DFT results

According to PBE+D3(BJ), a (110)-oriented surface of orthorhombic tridymite (SiO2) [C2221] (film thickness 4.4 Å) has an ionization potential of 8.35 eV. Experimentally, SiO2 (amorphous) has an ionisation energy of 9.4 eV. According to WC, the (010) Ge2Sc2SeTe4 surface [Cm] (film thickness 8.6 Å) has an ionization potential of 4.81 eV. At the PBE+D3(BJ) level, a sheet of 3R-MoS2 [R3m] (2 layers) (remark: doubtful) shows an ionization potential of 5.33 eV. In experiments on MoS2 (2H monolayer, P63/mmc), the ionisation energy is 6.02 eV (monolayer, UPS). According to DFT-PBE, the (001) surface of monoclinic HfO2 [P21/c] (10.6 Å film) has an ionization potential of 7.14 eV. At the WC level, a (11-20) film of AlBAs2 (~9 Å slab cut parallel to the {110} planes of the cubic parent structure) shows an ionization potential of 4.93 eV. At the DFT (LDA) level, the (11-20) surface of Al2O3 [R3m] (6.0 Å film) shows an ionization potential of 7.07 eV. According to DFT (LDA), the (11-20) ordered Sn0.25Si0.25Ge0.5 surface [R3m] (d_slab = 8.4 Å, hydrogen termination) has an ionization potential of 4.65 eV. According to DFT-PBEsol, the (110) SnPbS2 surface [P4/mmm] (film thickness 8.8 Å) has an ionization potential of 3.82 eV. According to DFT-r2SCAN, the (10-10) Rb2LiRhCl6 surface [P-3m1] (film thickness 17.9 Å) has an ionization potential of 5.56 eV. At the HSE06@PBE level, a sheet of ε-GaTe [P-6m2] (1 layer thick) shows an ionization potential of 5.64 eV. In experiments on GaTe (C2/m), the ionisation energy is 4.95 eV. According to DFT-HSE06, the (100) surface of BiSbSe3 [Pnma] (17.4 Å film) has an ionization potential of 5.74 eV. At the DFT-PBEsol level, the (010) CdHg2Te3 surface [Imm2] (film thickness 6.9 Å) shows an ionization potential of 5.11 eV. According to r2SCAN+D4, a sheet of Bi3SbS2TeSe3 [Cm] (1 layer thick) (remark: doubtful) has an ionization potential of 6.16 eV. At the DFT-PBEsol level, the (11-20) ordered CdSe0.5Te0.5 surface [P3m1] (film thickness 8.9 Å) shows an ionization potential of 5.59 eV. At the PBEsol+D3(BJ) level, the (11-20) CuPt-type In0.5Ga0.5P surface (film thickness 8.1 Å) shows an ionization potential of 5.35 eV. According to revPBE, the (110) CaYAsS surface [P4/mmm] (film thickness 5.7 Å) has an ionization potential of 4.04 eV.